{"compound": "orthorhombic CrAs(010) surface", "space_group": "Pnma, no. 62", "system": "3.6 Å film", "method": "PBE", "magnetic moment [μB/atom]": 1.34}
{"compound": "Pb3Si3N8", "space_group": "C2", "method": "PBEsol", "volume [Å³/atom]": 12.9}
{"compound": "monoclinic ordered GaP0.25As0.75(010) surface", "space_group": "Cm, no. 8", "system": "4.0 Å film", "method": "HSE06@PBE", "calculated smallest direct gap [eV]": 2.468, "experiment": "GaP0.25As0.75 (alloy, F-43m): band gap = 1.72 eV (film, photoluminescence)"}
{"compound": "MnVO4", "space_group": "P21/c", "system": "(001) surface, 9.8 Å film", "method": "PBE", "work function [eV]": 5.37}
{"compound": "hexagonal Al2CO(11-20) surface", "space_group": "P-6m2, no. 187", "system": "5.2 Å film", "method": "PBEsol", "electron affinity [eV]": 3.11}
{"compound": "monoclinic PtSSe", "space_group": "P2_1/m, no. 11", "system": "two-dimensional structure, 2 layers", "method": "PBE+rVV10L", "ionization potential [eV]": 5.16}
{"compound": "HfSnO4", "space_group": "Cmmm", "system": "(010) surface, 10.4 Å film", "method": "PBEsol", "ionization potential [eV]": 6.88}
{"compound": "hexagonal CrMo2NbN4", "space_group": "P-6m2, no. 187", "system": "In replacing Cr, 1 in 4", "method": "PBEsol", "lattice constant a [Å]": 2.854, "lattice constant c [Å]": 11.15, "mean distance from the doped site to its 6 nearest neighbours [Å]": 2.218, "change in volume per atom [%]": 3.344}